Calculated properties

When BiRuO3 (R3c) (+1.5% biaxial strain in the (0001) plane) is calculated with DFT-PBE, the volume per atom is 12.4 Å³/atom.
When HfO2 (P42/nmc) (+3% biaxial strain in the (110) plane) is calculated with GW (G₀W₀@LDA), the theoretical E_gap is 6.40 eV. In the lab, unstrained HfO2 (monoclinic, P21/c) shows a band gap of 5.31 eV (powder, 300 K, diffuse reflectance).